First-principles data

| Formula | Space group | Case | lab value | Functional | Remark | Result |
|---|---|---|---|---|---|---|
| Ni3TeO6 | R3 | - | optical gap 2.6 eV (roughly, the onset of strong interband transitions, at 4.2 and 300 K, from optical transmittance, on a single crystal) | DFT-PBEsol | not the ground state; doubtful: the gap is so narrow that the bands may be crossed or inverted | theoretical Eg 0.12 eV |
| NbSiC2 | P3m1 | - | - | PET-OMat-S (machine-learned potential) | - | incompressibility 185 GPa |
| VW2 | Fmmm | -0.8% biaxial strain in the (001) plane | - | DFT-PBEsol | - | V/N 14.7 Å^3/atom |
| beta-Bi2O3 | - | - | Bi2O3 (monoclinic, P21/c): formation enthalpy -574 kJ/mol (298 K) | DFT-PBE | doubtful: it includes the strain energy of another functional's geometry | formation energy -1.17 eV atom⁻¹ |